Simulation summary

## ZrSeTe [P3m1], isolated sheet, 1 monolayer
LDA results
work function: 5.13 eV

## ordered W0.25Mo0.75 [Immm], (010) face, t_film = 6.7 Å
PBE results
work function: 4.36 eV

## tantalum arsenide [I41md], (110) face, t_film = 7.3 Å
PBE results
work function: 4.27 eV

## CoFe2Mn [P4mm], (110) face, t_film = 7.9 Å
r2SCAN results
remark: doubtful
work function: 4.78 eV

## Sn4As3 [R-3m], (10-11) face, t_film = 3.5 Å
r2SCAN results
work function: 4.52 eV

## L10 InMg, (110) face, t_film = 18.3 Å
PBEsol results
work function: 3.96 eV

## PtSeTe [P3m1], (11-20) face, t_film = 5.9 Å
PBE results
work function: 5.01 eV

## IrLaP [I41md], (110) face, t_film = 5.8 Å
PBE results
work function: 3.23 eV

## rock salt lutetium bismuthide, (001) face, t_film = 15.5 Å
PBE results
work function: 3.98 eV

## TiRuO4 [Cmmm], (010) face, t_film = 10.0 Å
PBE results
work function: 5.68 eV

## Cu2Sb2Se5 [P-3m1], isolated sheet, 2-layer-thick film
PBE+D3(BJ) results
work function: 4.87 eV

## Sn2PdAu, (11-20) slab, ≈8-Å-thick layer
PBEsol results
work function: 4.50 eV

## beta-diniobium nitride, (11-20) face, t_film = 5.2 Å
PBE results
work function: 3.62 eV

## InNiPdSb [Pmn21], (100) face, t_film = 5.5 Å
r2SCAN results
work function: 4.27 eV

## RuAs4 [P21/c], (010) surface, 7.6 Å film
PBE results
work function: 4.70 eV

## SnZrTe4 [P2/m], isolated sheet, 2-layer-thick film
RPBE results
work function: 4.92 eV

## cerium monosilicide [Pnma], (010) face, t_film = 3.8 Å
PBEsol results
work function: 2.83 eV

## iron(II) sulfide [Pnma], (001) face, t_film = 8.4 Å
WC results
remark: doubtful
work function: 5.06 eV

## RhLaGe3 [I4mm], (100) face, t_film = 8.9 Å
r2SCAN results
work function: 4.12 eV

## carbon [R-3m], isolated sheet, 2-layer-thick film
rVV10 results
work function: 4.30 eV
experiment: C (graphene, P63/mmc): work function = 4.34 eV (monolayer, film)

## Pt3Se4Te2 [P3m1], isolated sheet, 2-layer-thick film
rev-vdW-DF2 results
remark: doubtful
work function: 5.05 eV

## MoAsBr [R3m], isolated sheet, 2-layer-thick film
PBE+D3(BJ) results
remark: doubtful
work function: 5.79 eV

## NiPdGeSi, (100) slab, slab thickness of about 8 Å, indexed in the ordered cell, Ge atoms nearest the surface replaced with Ta
PBEsol results
work function: 4.44 eV

## NiPtSi2 [Pmc21], (010) face, t_film = 11.7 Å
PBE results
work function: 4.70 eV